DFT results

crystal, symmetry, system, experimental value, method, result
U₂RhC₂, I4/mmm, -, -, DFT (r2SCAN), enthalpy of formation -0.4 eV/atom
double perovskite Ba₂CaIrO₆, -, -, -, DFT (LDA), reflectance at a wavelength of 58.4 nm from time-dependent density functional theory 17.5 %; reflectance at a wavelength of 30.4 nm from time-dependent density functional theory 1.75 %; attenuation length at a wavelength of 58.4 nm from time-dependent DFT 4.7 nm; attenuation length at a wavelength of 30.4 nm from time-dependent DFT 19.3 nm
HgCd2Se2S, Cmc21, -, -, "AMSET without the carriers' screening of phonons (r2SCAN's bands fitted to HSE06's, with spin-orbit coupling)", "relative contribution of polar optical phonons to electron scattering in the pure crystal at 600 K 96 %; thermoelectric power factor (PF) anisotropy ratio, best/worst axis, with electron doping optimised for the best axis (AMSET, T = 600 K) 1.1; maximum n-type power factor along the best axis at 600 K (AMSET) 3.6 μW/(cm K²); σ (AMSET, ne = 10¹⁹ cm⁻³, T = 600 K) 198 S/cm; electron mobility at n = 10¹⁹ cm⁻³ and 600 K (AMSET) 124 cm²/(V s)"
Sr2AgTaO6, P21/m, -, -, hybrid DFT (HSE06), HSE06 hole complexity factor 5.9; minimum effective mass of holes over all directions at the HSE06 level 0.47 m₀; largest eigenvalue of the HSE06 hole effective mass tensor 10.77 m₀; minimum vertical separation between the two highest valence bands near the VBM (HSE06) 0.00 eV; assured HSE06 complexity factor for holes 4.7; assured HSE06 hole DOS effective mass 3.10 m₀
Cu₆Mn₉O₂₀, Cm, -, -, "r2SCAN+U with the gap of HSE06, with independent particles", "thin-film extinction coefficient (k) at λ = 193 nm 0.92; n (film, λ = 193 nm) 1.90"
Ca₃LaGe₂(011), Pmc2₁, -, -, DFT-PBEsol, E_surf 0.8 J/m²
GeSiO₄, P3₁21, -, -, DFT (r2SCAN), calculated electronic band gap 5.3 eV
NiAs-type palladium antimonide(112̄0), -, -, -, DFT-PBEsol, E_surf 0.9 J/m²
Fe3CoAl4, P4/mmm, -, -, DFT (r2SCAN), calculated electronic band gap 0.0 eV
MnAl₂Si, P6₃/mmc, -, -, "Meep, on r2SCAN", ER of the wire-grid polarizer (WGP) at 365 nm 48.4 dB; wire grid polarizer transmission (365 nm) 54 %
kyawthuite (bismuth antimonate), C2/c, -, -, hybrid DFT (HSE06), calculated electronic band gap 4.3 eV
Pt₃Tl, Pm3̄m, spin-orbit: if heavy, -, "derived from Eliashberg theory (on r2SCAN's linear response, with PBEsol's spin-orbit correction)", Bc(0 K) 12 mT
Sr₆YGa(BO₃)₆, R3̄, -, -, Boltzmann equation in r2SCAN, "r2SCAN BTE coherent share of κ_lat at 300 K 18.85 %; κL,max/κL,min at 300 K (r2SCAN, BTE) 1.13; r2SCAN BTE phonon thermal conductivity κph in the direction of poorest heat conduction at 300 K 2.10 W/mK; average relative linewidth ⟨Γ/ω⟩ at 300 K from the r2SCAN phonon Boltzmann equation 2.51 %; r2SCAN direction-averaged lattice thermal conductivity κL at 300 K 2.19 W/mK"
double perovskite Sr₂ScNbO₆(001), P2₁/c, -, -, DFT (r2SCAN), E_surf 1.2 J/m²
Sr₃AlAs₃, Cmce, -, -, DFT (r2SCAN), enthalpy of formation -1.3 eV/atom
Cd₄SeS₃, Pmn2₁, -, -, r2SCAN+rVV10, "lattice contribution to the thermal conductivity at 300 K, maximized over direction (Boltzmann equation, r2SCAN functional) 5.97 W/mK"
Mg₅ZnO₆, C2/m, -, -, DD-RSH-CAM with spin-orbit coupling, calculated DD-RSH-CAM Eg(min. direct) − Eg(fundamental) 0.24 eV
BaLu₂O₄, Pnma, -, -, r2SCANh, net spin moment 0.0 μB/atom
AgCd2InS4, Cm, -, -, hybrid DFT (HSE06), calculated electronic band gap 1.2 eV
strontium peroxide (SrO₂), I4/mmm, -, -, DFT (r2SCAN), bulk modulus B0 87 GPa
MgMnTe2, I-42d, -, -, DFT (r2SCAN), net spin moment 0.0 μB/atom
thallium tetrafluoroaluminate (TlAlF₄), C2/c, -, TlAlF4 (P4/mmm): volume = 14.23 Å³/atom (diffraction), PBE0, atomic volume 14 Å³/atom
Zn₃Ti₂O₇(100), Cmc2₁, -, -, DFT (r2SCAN), VBM depth below vacuum 6.5 eV
RbInTe₂, I4/mcm, -, -, hybrid DFT (HSE06), calculated electronic band gap 1.9 eV